Within HSE06@PBE, Zn3SO2 [Cmc21] (ε_biax = +1% in the (001) plane) (remark: doubtful: the step to a band edge, which was taken from another method's bands, may not hold here) is found to have a computed E_gap of 2.62 eV.
α-Si3N4 [P31c] (-1% [11-20] uniaxial strain) was studied in GLLB-SC, where its computed E_gap equals 7.56 eV. When unstrained Si3N4 (P31c) is measured, the optical gap is 5.6 eV (powder, diffuse reflectance edge).
Within LDA, a 2D sheet of HfSSe is found to have a computed E_gap of 0.53 eV.
Within r²SCAN+D3(BJ)-ATM, InAg3O2 [R-3m] is found to have a computed E_gap of 0.00 eV.